At the evGW0 from r²SCAN level, alpha-beryllium oxide shows a least direct gap by evGW0 of 11.51 eV. When it is measured, the band gap is 10.6 eV (wurtzite).

At the the study of a defect (r²SCAN, against HSE06's band edges) level, interstitial Fe in diamond-cubic Ge in Fd-3m shows a defect's formation energy in mid-gap, under the growth that favours it of 2.65 eV and an interstitial's formation energy in mid-gap, from its element of 2.55 eV.

According to r²SCAN+rVV10, the (110) surface of germanium diselenide in Fdd2 has a surface energy of 0.35 J/m².

According to RPBE, the (100) surface of AgIn in Pnma has a surface energy of 0.31 J/m².

According to r²SCAN+U (on a learned potential's structures, which DFT didn't relax again where its forces were small, with any size correction from that potential's own relaxations), hexagonal FeInO3 (remark: here with no correction for the supercell's size) has a migration barrier for O by vacancies along the easiest path of 1.27 eV.

According to r²SCANh, K2NiP2 in Cmcm has a volume of 24.4 Å³ per atom. Experiment gives it a volume of 24.76 Å³/atom (diffraction).

At the DFT-r2SCAN level, the (012) surface of Sc4Pt3Cu in Pm shows an adsorption energy of H by r2SCAN of -0.82 eV, an adsorption energy of CO by r2SCAN of -1.914 eV and an adsorption energy of H less that of CO by r2SCAN of 1.09 eV.

At the DFT-r2SCAN level, the (10-10) surface of Lu2Se in P63/mmc shows a surface energy of 0.89 J/m².

At the DFT-r2SCAN level, the (001) surface of yttrium(III) selenide in Fddd shows a surface energy of 0.52 J/m².

According to r²SCAN, harmonic, AlGeO3 in P-31m has a lowest optical phonon at Γ (negative if imaginary) by r2SCAN of 202 cm⁻¹, a highest phonon at Γ without the LO shift by r2SCAN of 822 cm⁻¹, a lowest phonon among the waves that double the cell (negative if imaginary) by r2SCAN of 61 cm⁻¹, a most imaginary phonon (negative, or 0 if there is none) by r2SCAN of 0 cm⁻¹, a top of the phonon spectrum by r2SCAN of 855 cm⁻¹ and a mean phonon frequency by r2SCAN of 455 cm⁻¹.

At the r²SCAN+rVV10 level, the (101) surface of Y2CuSb4 in P-4m2 shows a surface energy of 0.99 J/m².

According to DFT-r2SCAN, Ti2SnO6 in Pbcn (non-spin-polarized) has a formation energy of -2.82 eV per atom.

According to DFT-r2SCAN, Ti3SnO8 in Cmmm has a hole self-trapping energy of 0.20 eV, a depth of the self-trapped hole's level of 1.05 eV and a depth of the level of a hole self-trapped on O of 1.05 eV.

At the DFT-r2SCAN level, Zn16CrHf7O32 in C2/m shows a bulk modulus of 103 GPa.

At the DFT-r2SCAN level, MgMnGe in P4/nmm shows a bulk modulus of 67 GPa.

According to DFT-r2SCAN, cubic barium titanate has a net magnetic moment of 0.00 μB per atom.